r2SCAN run on orthorhombic CuNb3O8 (Cmcm) finished: volume = 16.6 Å³/atom [measured: CuNb3O8 (P21/c): volume 11.67 Å³/atom (diffraction)]
HSE06 run on orthorhombic BaDyCuTe3 (Cmcm) (remark: 4f levels left out) finished: calculated smallest direct band-gap energy Eg,dir = 1.44 eV, calculated Eg (with SOC) = 0.91 eV
r2SCAN run on cubic Ag7MnO12 (F-43m), (331) face, treated as non-magnetic finished: E_surf = 0.69 J/m^2
r2SCAN+U run on monoclinic Ni5FeO6 (C2/m) finished: modulus of elasticity in shear = 97 GPa, Young's modulus of elasticity = 252 GPa